Relaxed structures from a DFT study of Nb on B's site in BN (F-43m)

They can include metastable forms and reference structures, such as a clean host or a free molecule. Learned potentials proposed many of the starting structures, and made any amorphous part.

A periodic cell (B63N64Nb, net moment 2 μB), relaxed in DD-RSH-CAM with forces of up to 0.15 eV/Å left:
128
Lattice="-7.2194 0 7.2194 0 7.2194 7.2194 -7.2194 7.2194 0" pbc="T T T"
Nb -7.218 7.228 0.015
B -1.805 3.61 1.805
B -3.609 5.413 1.805
N -2.707 2.706 2.704
N -4.513 4.512 2.705
N -6.323 6.321 2.707
N -8.117 8.116 2.707
B -1.806 1.804 3.611
B -3.61 3.608 3.61
B -9.031 5.408 3.623
B -5.415 5.413 3.612
B -1.806 5.413 3.607
B -7.22 7.219 3.613
B -3.61 7.221 3.61
B -5.408 9.03 3.624
B -7.216 10.828 3.611
N -4.514 2.706 4.511
N -6.317 4.512 4.511
N -2.708 4.512 4.51
N -8.123 6.315 4.512
N -4.514 6.315 4.511
N -9.927 8.122 4.511
N -6.316 8.122 4.513
N -8.124 9.924 4.511
B -3.609 1.804 5.414
B -9.031 3.622 5.408
B -5.415 3.61 5.414
B -1.806 3.607 5.414
B -10.817 5.408 5.409
B -7.219 5.414 5.415
B -3.612 5.413 5.414
B -9.024 7.219 5.415
B -5.416 7.217 5.416
B -7.221 9.023 5.415
B -3.624 9.03 5.409
B -5.41 10.816 5.409
N -6.323 2.708 6.32
N -8.123 4.513 6.314
N -4.514 4.512 6.314
N -9.925 6.315 6.314
N -6.319 6.316 6.316
N -2.71 6.321 6.319
N -11.73 8.116 6.32
N -8.122 8.12 6.315
N -4.515 8.121 6.314
N -9.926 9.924 6.313
N -6.317 9.922 6.314
N -8.118 11.728 6.319
B -7.219 3.612 7.219
B -9.024 5.414 7.22
B -5.416 5.414 7.219
B -10.827 7.219 7.219
B -7.22 7.219 7.219
B -3.613 7.218 7.219
B -9.024 9.023 7.218
B -5.416 9.022 7.221
B -10.829 10.828 7.222
B -7.221 10.825 7.219
B -12.581 9.076 7.255
B -9.076 12.581 7.253
N -8.117 2.708 8.114
N -9.926 4.512 8.12
N -6.316 4.513 8.121
N -11.73 6.321 8.115
N -8.121 6.316 8.119
N -4.515 6.315 8.121
N -9.925 8.122 8.121
N -6.318 8.12 8.12
N -2.71 8.116 8.114
N -8.123 9.923 8.121
N -4.513 9.925 8.121
N -11.696 9.962 8.124
N -9.963 11.695 8.123
N -6.323 11.727 8.114
N -13.335 8.321 8.32
N -8.319 13.337 8.314
B -5.408 3.623 9.031
B -7.22 5.414 9.024
B -3.623 5.408 9.031
B -9.024 7.218 9.023
B -5.415 7.219 9.024
B -10.815 9.03 9.031
B -7.219 9.023 9.024
B -3.612 9.023 9.025
B -9.03 10.816 9.03
B -5.415 10.826 9.024
B -12.58 7.255 9.079
B -14.402 9.077 9.079
B -7.257 12.579 9.076
B -9.077 14.401 9.075
N -8.123 4.512 9.923
N -9.926 6.315 9.923
N -6.317 6.315 9.922
N -8.124 8.122 9.922
N -4.513 8.122 9.924
N -9.927 9.927 9.925
N -6.316 9.925 9.924
N -11.731 11.73 9.926
N -11.695 8.124 9.962
N -13.534 9.962 9.961
N -8.125 11.695 9.961
N -9.963 13.533 9.96
B -5.409 5.407 10.816
B -7.22 7.219 10.826
B -9.031 9.03 10.816
B -5.415 9.023 10.827
B -10.829 10.828 10.829
B -7.223 10.828 10.829
B -10.83 14.434 10.83
N -8.118 6.32 11.726
N -9.963 8.124 11.694
N -6.322 8.116 11.726
N -11.732 9.927 11.731
N -8.125 9.96 11.695
N -13.534 11.696 11.695
N -9.928 11.73 11.73
N -11.698 13.532 11.696
B -9.076 7.255 12.582
B -7.258 9.073 12.581
B -14.403 12.581 12.582
B -12.585 14.4 12.583
N -8.317 8.313 13.338
N -13.345 13.34 13.34
N -9.962 9.961 13.532
N -11.697 11.696 13.532
B -9.078 9.075 14.399
B -10.83 10.828 14.435
B -12.583 12.58 14.4

A periodic cell (B63N64Nb, charge -1, net moment 3 μB), relaxed in DD-RSH-CAM with forces of up to 0.16 eV/Å left:
128
Lattice="-7.2194 0 7.2194 0 7.2194 7.2194 -7.2194 7.2194 0" pbc="T T T"
N -2.707 2.706 2.708
N -4.513 4.511 2.708
N -6.321 6.32 2.715
N -8.118 8.115 2.714
B -5.416 1.802 3.616
B -3.61 3.608 3.612
B -9.028 5.409 3.619
B -5.418 5.417 3.615
B -1.804 5.416 3.616
B -7.219 7.218 3.614
B -9.021 9.019 3.614
B -5.412 9.027 3.619
N -4.513 2.705 4.515
N -6.316 4.512 4.513
N -2.707 4.512 4.514
N -8.123 6.315 4.515
N -4.513 6.316 4.513
N -9.926 8.121 4.513
N -6.316 8.121 4.515
N -8.122 9.924 4.513
B -5.418 3.61 5.417
B -7.22 5.414 5.414
B -3.61 5.417 5.417
B -9.025 7.218 5.415
B -5.415 7.218 5.415
B -10.828 9.02 5.417
B -7.219 9.023 5.415
B -3.624 9.034 5.41
B -9.021 10.826 5.417
B -5.405 10.816 5.41
N -6.326 2.712 6.32
N -8.124 4.516 6.315
N -4.513 4.513 6.316
N -9.923 6.314 6.315
N -6.318 6.317 6.318
N -2.71 6.326 6.32
N -11.727 8.112 6.32
N -8.121 8.12 6.318
N -4.516 8.122 6.315
N -9.925 9.924 6.316
N -6.315 9.922 6.315
N -8.114 11.725 6.321
B -7.224 3.613 7.224
B -9.026 5.413 7.223
B -5.414 5.414 7.222
B -10.827 7.214 7.225
B -7.22 7.218 7.222
B -3.612 7.223 7.224
B -9.025 9.023 7.223
B -5.414 9.024 7.223
B -10.83 10.827 7.227
B -7.215 10.825 7.225
B -12.593 9.066 7.263
B -9.066 12.588 7.264
N -8.121 2.719 8.118
N -9.926 4.513 8.124
N -6.317 4.515 8.123
N -11.721 6.317 8.119
N -8.121 6.317 8.122
N -4.515 6.316 8.123
N -9.924 8.121 8.123
N -6.318 8.12 8.121
N -2.717 8.12 8.118
N -8.123 9.922 8.123
N -4.513 9.924 8.123
N -11.697 9.959 8.122
N -9.962 11.695 8.123
N -6.318 11.717 8.119
N -13.349 8.313 8.305
N -8.31 13.34 8.306
B -9.022 3.613 9.024
B -10.826 5.416 9.024
B -7.221 5.413 9.027
B -9.026 7.217 9.027
B -5.414 7.22 9.027
B -10.821 9.027 9.03
B -7.218 9.024 9.027
B -3.613 9.021 9.024
B -12.63 10.836 9.03
B -9.029 10.82 9.031
B -5.417 10.824 9.024
B -10.838 12.628 9.03
B -12.605 7.248 9.052
B -14.409 9.056 9.055
B -7.248 12.601 9.054
B -9.055 14.405 9.056
N -8.123 4.514 9.928
N -9.925 6.315 9.928
N -6.317 6.316 9.925
N -8.123 8.121 9.925
N -4.515 8.121 9.928
N -9.929 9.927 9.924
N -6.317 9.923 9.928
N -11.731 11.729 9.924
N -11.703 8.121 9.956
N -13.537 9.956 9.958
N -8.122 11.7 9.958
N -9.957 13.534 9.957
B -10.836 7.226 10.826
B -7.22 7.218 10.835
B -9.034 9.032 10.816
B -14.433 10.823 10.827
B -10.83 10.828 10.83
B -7.226 10.834 10.827
B -12.626 12.624 10.817
B -10.825 14.431 10.828
N -8.117 6.322 11.736
N -9.969 8.127 11.688
N -6.323 8.115 11.735
N -11.733 9.925 11.728
N -8.128 9.968 11.686
N -13.531 11.689 11.688
N -9.927 11.73 11.728
N -11.692 13.529 11.69
B -9.083 7.27 12.583
B -7.268 9.085 12.583
B -9.035 10.841 12.629
B -14.389 12.573 12.586
B -10.817 12.622 12.63
B -12.578 14.388 12.587
N -8.352 8.359 13.319
N -13.313 13.305 13.327
N -9.971 9.968 13.536
N -11.691 11.69 13.537
Nb -7.226 7.222 14.374
B -9.068 9.07 14.413
B -10.83 10.829 14.434
B -12.595 12.591 14.415

A periodic cell (B63N64Nb, charge -2, net moment 2 μB), relaxed in DD-RSH-CAM with forces of up to 0.17 eV/Å left:
128
Lattice="-7.2194 0 7.2194 0 7.2194 7.2194 -7.2194 7.2194 0" pbc="T T T"
N -2.71 2.706 2.706
N -4.516 4.514 2.707
N -6.323 6.325 2.72
N -8.122 8.118 2.718
B -5.419 1.8 3.617
B -7.226 3.613 3.613
B -3.612 3.61 3.613
B -9.028 5.409 3.62
B -5.42 5.42 3.62
B -1.805 5.418 3.616
B -7.222 7.22 3.618
B -3.613 7.226 3.614
B -9.023 9.02 3.617
B -5.412 9.033 3.624
B -7.214 10.822 3.608
N -4.517 2.706 4.513
N -6.319 4.512 4.513
N -2.711 4.512 4.512
N -8.126 6.315 4.516
N -4.514 6.317 4.514
N -9.929 8.121 4.513
N -6.317 8.124 4.515
N -8.126 9.925 4.512
B -3.615 1.802 5.413
B -5.419 3.611 5.415
B -7.223 5.414 5.412
B -3.613 5.419 5.415
B -9.028 7.218 5.412
B -5.416 7.22 5.412
B -7.22 9.026 5.411
B -9.024 10.826 5.414
N -6.325 2.718 6.322
N -8.126 4.515 6.316
N -4.516 4.514 6.316
N -9.925 6.315 6.315
N -6.32 6.317 6.318
N -2.715 6.323 6.319
N -11.734 8.111 6.32
N -8.123 8.121 6.317
N -4.517 8.123 6.315
N -9.929 9.924 6.314
N -6.316 9.924 6.313
N -8.119 11.722 6.316
B -7.227 3.613 7.229
B -9.029 5.414 7.224
B -5.414 5.412 7.225
Nb -14.368 7.202 7.178
B -10.83 7.215 7.227
B -7.221 7.219 7.223
B -3.613 7.222 7.225
B -9.029 9.026 7.224
B -5.415 9.025 7.223
B -10.829 10.83 7.229
B -7.218 10.826 7.225
B -12.594 9.081 7.273
B -9.062 12.597 7.258
N -8.123 2.725 8.12
N -9.93 4.514 8.122
N -6.317 4.514 8.123
N -11.727 6.321 8.117
N -8.124 6.317 8.12
N -4.518 6.314 8.122
N -9.926 8.123 8.122
N -6.32 8.121 8.121
N -2.721 8.118 8.118
N -8.126 9.923 8.122
N -4.513 9.925 8.121
N -11.692 9.962 8.124
N -9.964 11.698 8.123
N -6.319 11.717 8.115
N -13.344 8.348 8.328
N -8.309 13.342 8.299
B -9.024 3.615 9.021
B -10.828 5.418 9.022
B -7.223 5.412 9.024
B -3.618 5.409 9.026
B -9.03 7.217 9.024
B -5.414 7.219 9.023
B -10.817 9.031 9.03
B -7.22 9.025 9.024
B -3.614 9.019 9.019
B -12.63 10.838 9.032
B -9.031 10.822 9.028
B -5.421 10.824 9.018
B -7.251 12.605 9.049
B -9.049 14.409 9.044
B -12.609 7.258 9.062
B -14.421 9.058 9.051
N -8.125 4.516 9.926
N -9.927 6.317 9.926
N -6.318 6.314 9.923
N -8.126 8.122 9.924
N -4.515 8.121 9.925
N -9.927 9.928 9.926
N -6.318 9.923 9.927
N -11.729 11.73 9.924
N -11.7 8.123 9.959
N -13.539 9.961 9.963
N -8.121 11.701 9.959
N -9.954 13.536 9.953
B -7.224 7.216 10.834
B -9.032 9.031 10.825
B -10.828 10.828 10.834
B -12.628 12.621 10.818
B -10.822 14.431 10.826
N -8.121 6.319 11.727
N -9.964 8.126 11.695
N -6.322 8.111 11.728
N -11.73 9.925 11.729
N -8.125 9.961 11.694
N -13.535 11.684 11.679
N -9.926 11.73 11.729
N -11.688 13.53 11.687
B -9.063 7.261 12.599
B -10.837 9.032 12.629
B -7.27 9.071 12.592
B -12.626 10.817 12.622
B -9.034 10.836 12.629
B -14.404 12.576 12.579
B -10.815 12.622 12.625
B -12.583 14.382 12.571
N -8.323 8.33 13.342
N -13.311 13.28 13.294
N -9.961 9.96 13.538
N -11.687 11.689 13.536
B -9.047 9.051 14.419
B -10.824 10.824 14.435
B -12.594 12.58 14.411

A periodic cell (B63N64Nb, charge -1, net moment 1 μB), relaxed in DD-RSH-CAM with forces of up to 0.10 eV/Å left:
128
Lattice="-7.2194 0 7.2194 0 7.2194 7.2194 -7.2194 7.2194 0" pbc="T T T"
B -5.418 3.622 1.803
B -7.264 5.376 1.888
N -2.709 2.711 2.703
N -4.515 4.52 2.703
N -6.331 6.321 2.724
N -8.127 8.115 2.708
B -1.807 1.806 3.608
B -3.612 3.616 3.607
B -5.421 5.423 3.615
B -7.224 7.221 3.613
B -5.414 9.02 3.607
N -4.514 2.712 4.507
N -6.32 4.513 4.511
N -2.709 4.521 4.509
N -8.13 6.315 4.514
N -4.518 6.319 4.51
N -9.929 8.125 4.509
N -6.322 8.124 4.513
N -8.127 9.93 4.51
B -3.611 1.807 5.414
B -5.421 3.613 5.416
B -1.809 3.621 5.412
B -7.224 5.413 5.413
B -3.62 5.422 5.415
B -9.028 7.22 5.412
B -5.419 7.22 5.413
B -7.223 9.028 5.412
B -3.617 9.022 5.407
N -6.322 2.721 6.313
N -8.126 4.514 6.311
N -4.519 4.513 6.313
N -9.924 6.316 6.309
N -6.322 6.318 6.315
N -2.729 6.323 6.325
N -11.728 8.118 6.31
N -8.124 8.124 6.314
N -4.521 8.124 6.315
N -9.927 9.93 6.311
N -6.321 9.93 6.314
N -8.116 11.753 6.323
B -5.408 1.836 7.245
B -7.223 3.61 7.216
B -3.626 3.597 7.224
B -12.555 5.381 7.174
B -9.026 5.413 7.216
B -5.419 5.413 7.218
B -10.826 7.222 7.216
B -7.223 7.221 7.217
B -3.618 7.221 7.22
B -9.028 9.028 7.217
B -5.418 9.028 7.219
B -7.222 10.844 7.219
Nb -7.262 14.19 7.202
B -9.116 12.587 7.27
N -8.123 2.72 8.115
N -9.926 4.514 8.117
N -6.32 4.513 8.118
N -11.714 6.322 8.106
N -8.123 6.318 8.116
N -4.521 6.315 8.122
N -9.925 8.125 8.116
N -6.321 8.124 8.117
N -2.711 8.116 8.119
N -11.712 9.944 8.117
N -8.125 9.931 8.118
N -4.516 9.93 8.119
N -9.984 11.68 8.126
N -6.328 11.752 8.11
N -13.408 8.295 8.246
N -8.383 13.299 8.383
B -9.022 3.613 9.017
B -5.418 3.604 9.023
B -10.826 5.424 9.018
B -7.222 5.413 9.021
B -3.634 5.401 9.034
B -9.027 7.221 9.021
B -5.417 7.221 9.022
B -12.646 7.251 9.013
B -10.833 9.02 9.027
B -7.222 9.028 9.022
B -3.611 9.025 9.021
B -14.411 9.054 9.029
B -9.04 10.809 9.036
B -9.09 14.405 9.092
N -8.125 4.513 9.919
N -9.928 6.319 9.92
N -6.316 6.316 9.916
N -11.713 8.117 9.944
N -8.123 8.125 9.917
N -4.516 8.126 9.921
N -13.542 9.944 9.944
N -9.934 9.917 9.925
N -6.318 9.93 9.92
N -11.738 11.72 9.921
N -8.13 11.681 9.975
N -9.979 13.53 9.97
B -9.025 5.423 10.821
B -5.408 5.402 10.807
B -10.835 7.227 10.825
B -7.22 7.223 10.822
B -3.614 7.214 10.828
B -9.034 9.022 10.823
B -5.418 9.026 10.827
B -14.435 10.817 10.815
B -10.833 10.819 10.827
B -7.23 10.819 10.838
B -9.038 12.62 10.847
N -8.112 6.323 11.709
N -9.957 8.118 11.701
N -6.317 8.119 11.724
N -11.734 9.918 11.724
N -8.126 9.948 11.7
N -13.533 11.682 11.677
N -9.93 11.722 11.73
N -11.69 13.53 11.681
B -14.386 12.593 12.548
B -9.029 7.265 12.628
B -7.253 9.07 12.616
B -12.625 10.81 12.621
B -9.03 10.828 12.63
B -10.814 12.621 12.623
B -12.57 14.407 12.572
N -13.28 13.311 13.282
N -8.27 8.322 13.383
N -9.957 9.948 13.533
N -11.685 11.682 13.528
B -9.04 9.069 14.404
B -10.822 10.82 14.429
